{"compound": "Li2Mn3AlO8", "space_group": "C2/m", "method": "r²SCAN+U", "average volume per atom [Å^3/atom]": 9.7}
{"compound": "tetragonal NiFeLaSi₂", "space_group": "I4̄m2", "method": "r2SCAN", "average volume per atom [Å^3/atom]": 16.7}
{"compound": "rhombohedral HfZnLa₂O₆", "space_group": "R3̄", "method": "r2SCAN", "average volume per atom [Å^3/atom]": 13.2}
{"compound": "orthorhombic PtZr₃P", "space_group": "Cmcm", "method": "r2SCAN", "average volume per atom [Å^3/atom]": 20.2}
{"compound": "orthorhombic calcium pyrotantalate", "space_group": "Cmc2₁", "measured": "Ca2Ta2O7 (Fd-3m): volume 12.67 Å³/atom (diffraction)", "method": "r2SCAN", "average volume per atom [Å^3/atom]": 13.1}
{"compound": "Rb3Li2ZnF9", "space_group": "P-3m1", "method": "r2SCAN", "average volume per atom [Å^3/atom]": 14.2}
{"compound": "cubic RuTbBa₂O₆", "space_group": "Fm3̄m", "method": "r2SCAN", "average volume per atom [Å^3/atom]": 14.7}
{"compound": "triclinic MoYON₂", "space_group": "P1", "method": "r2SCAN", "average volume per atom [Å^3/atom]": 11.9}